Q: What does r2SCAN+U give for GeV2O4(OH)2 in Pnma?
A: The maximum local moment m_max is 1.51 μB, the magnetization is 0.00 T and the energy by which FM order is favored over the best competing order is -32.3 meV per magnetic atom.

Task: estimate the r2SCAN+rVV10 result for Rb5Ce2GdS8 in Cm.
Answer: G 21 GPa and modulus of elasticity in tension 52 GPa

Task: estimate the DFT (r2SCAN) result for Pt7Cu2 in P-31m.
Answer: ΔE_f -0.10 eV atom⁻¹

Task: estimate the DFT (r2SCAN) result for Mg2Sc2Zr6C3N7 in Cmmm.
Answer: average volume per atom 12.0 A^3/atom

Task: estimate the DFT (r2SCAN) result for Cu21W11Se4S40 in P1.
Answer: ΔE_f -0.52 eV atom⁻¹

Q: What does r2SCAN+D4 give for Ta7S in P4/nmm?
A: The average volume per atom is 17.7 A^3/atom.

Q: What does r2SCAN+rVV10 give for SrTh2BiSb2 in P-3m1?
A: The ρ is 8.08 g/cc, the energy relative to the most stable decomposition products is 24 meV/atom, the crystal binding energy relative to isolated atoms is 4.89 eV atom⁻¹ and the total density of states (TDOS) at E_F is 0.38 per eV per atom.

Q: What does DFT (r2SCAN) give for the (110) surface of AlHfF7 in Pnma?
A: The surface energy σ is 0.69 J m-2.

Q: What does DFT (r2SCAN) give for a (101) slab of PdInSn in P4_2/mmc?
A: The work function Φ is 4.27 eV.

Task: estimate the hybrid DFT (HSE06) result for Mg4W3TeO16 in C2.
Answer: calculated E_g^dir 4.76 eV, ρ 5.63 g/cc and energy relative to the most stable decomposition products 51 meV/atom

Q: What does DFT (r2SCAN) give for a (104) slab of NiIr in Pnma?
A: The work function Φ is 5.18 eV.

Task: estimate the DFT (r2SCAN) result for Mo13Sn2 in I4/mmm.
Answer: ΔE_f 0.08 eV atom⁻¹

Task: estimate the r2SCANh result for AlZr3Ti5WO20 in P-1.
Answer: average volume per atom 10.4 A^3/atom

Task: estimate the DFT (r2SCAN) result for TaW3 in Fm-3m.
Answer: average volume per atom 16.3 A^3/atom

Task: estimate the DFT (r2SCAN) result for TmAu2Cd in Fm-3m (remark: 4f moments left out).
Answer: magnetic moment per atom 0.00 μ_B/atom

Task: estimate the DFT (r2SCAN) result for MnN in P4/mmm.
Answer: maximum local moment m_max 3.38 μB, magnetization 0.08 T, absolute DOS spin polarization at E_F 1 % and energy by which FM order is favored over the best competing order -121 meV per magnetic atom
Measurements on MnN (theta-MnN, tetragonally distorted NaCl type, I4/mmm) find an ordered moment of 3.3 μB (for Mn, 300 K, neutron powder diffraction).